Computed values

Crystal; Space group; System; Theory; Remark; Result; expt.
GeSi11; C2, monoclinic; +0.75% shear strain between [100] and [010]; LDA; -; "reciprocal of the direction-averaged inverse hole effective mass 0.216 mₑ; E_strained − E_unstrained 0.264 meV per atom; shear stress component 0.562 GPa"; -
PbFCl-type ZrOS; -; -2% uniaxial strain along [110]; r2SCAN; -; lowest q = 0 optical phonon frequency ν_opt (minus sign if imaginary) 165.7 cm⁻¹; -
InGaSe2; -; sheet, +2% uniaxial strain along a shortest lattice vector, other dimensions held; HSE06@PBE; -; calculated Eg (direct) 2.329 eV; -
Pb5CdTe6; C2/m, monoclinic; +4.5% uniaxial strain along [010]; PW91; -; "E_strained − E_unstrained 8.941 meV per atom; σ_uniaxial (tensile > 0) 1.856 GPa"; -
L12 Fe3Pt; -; at 3 GPa; EAM (force field); -; atomic volume 12 Å3/atom; Fe3Pt (Pm-3m) at ambient pressure: volume 12.97 Å³/atom (diffraction)
Nb3Sb; Pm-3n; -; PBE; -; atomic volume 19 Å3/atom; volume 18.24 Å³/atom (diffraction)
Li2TaNbO6; R3, rhombohedral; -; RPBE; doubtful: it includes the strain energy of another functional's geometry; formation enthalpy -2.5 eV atom⁻¹; -
ZrSSe; -; two-dimensional crystal, +3% biaxial strain in its plane; PBEsol; -; calculated Eg (direct) 1.250 eV; -
MoS2; -; two-dimensional crystal; LDA; -; E_vac − E_CBM 4.2 eV; -
Na3As; Fm-3m, cubic; -1% uniaxial strain along [110]; SevenNet-0+D3(BJ) (machine-learned potential); without LO-TO splitting; highest phonon wavenumber at q = 0 (without LO–TO splitting) 188 cm⁻¹; -
PbSn2SSe2; P-3m1, trigonal; -1.2% biaxial strain in the (11-20) plane; optB86b-vdW; -; calculated bandgap energy 0.0 eV; -
NiSb3; Im-3; -0.5% biaxial strain in the (110) plane; PBE; -; "electronic DOS in a window of about ±0.4 eV centered on the Fermi energy 0.523 states/eV per atom; E_strained − E_unstrained 0.487 meV per atom; half-trace of the in-plane stress tensor (compression negative) -0.620 GPa"; -
CdHgI4; P-4m2, tetragonal; -; PET-OMat-S+D3(BJ) (machine-learned potential); -; lowest q = 0 optical phonon frequency ν_opt (minus sign if imaginary) 16.18 cm⁻¹; -
PbSrSn2O6; I-42m, tetragonal; -; PBE; -; "mass density 7.540 g/cm^3; average nearest-neighbor distance 2.193 Å; lattice constant a 5.750 Å; c lattice constant 8.369 Å; mean bond length between the Pb site and its 12 nearest neighbours 2.916 Å"; -
Li6CoCl8; Fm-3m; -0.8% biaxial strain in the (111) plane; LDA; -; atomic volume 16 Å3/atom; unstrained Li6CoCl8 (Fm-3m): volume 17.99 Å³/atom (diffraction)
NaMnF4; P21/c; -; r2SCAN; -; magnetic moment 0.7 μB per atom; -
MgZnTe2; P3m1, trigonal; -; PBE; -; formation enthalpy -0.7 eV atom⁻¹; -
TaGe; F-43m, cubic; -; SevenNet-l3i5 (machine-learned potential); doubtful: the cell is unstable against strain in DFT; "elastic tensor component C11 89.63 GPa; elastic tensor component C12 108.6 GPa; elastic tensor component C44 -22.38 GPa"; -
MoSnS4; Cmmm, orthorhombic; -; MACE-MPA-0 (machine-learned potential); -; formation enthalpy -0.3 eV atom⁻¹; -
SnPbGe2; R3m, rhombohedral; -; revPBE+SOC; -; atomic volume 33 Å3/atom; -
K2SrH2Br2; P4/mmm; at 4 GPa; PBE+D3(BJ); -; calculated bandgap energy 2.7 eV; -
TaVSe5; Pm; on the lattice of TaNbSe5; PBE; -; magnetic moment 0.3 μB per atom; -
Zn2HgSTe2; P3m1, trigonal; -; PBEsol; -; "mass density 6.341 g/cm^3; average nearest-neighbor distance 2.554 Å; lattice constant a 4.220 Å; c lattice constant 10.50 Å; mean bond length between the Zn site and its 4 nearest neighbours 2.567 Å"; -
HfTi2N3; P-3m1, trigonal; -0.8% biaxial strain in the (11-20) plane; optB88-vdW; doubtful: the k-mesh, or the interpolation on it, may be too coarse; electronic DOS in a window of about ±0.2 eV centered on the Fermi energy 0.349 states/eV per atom; -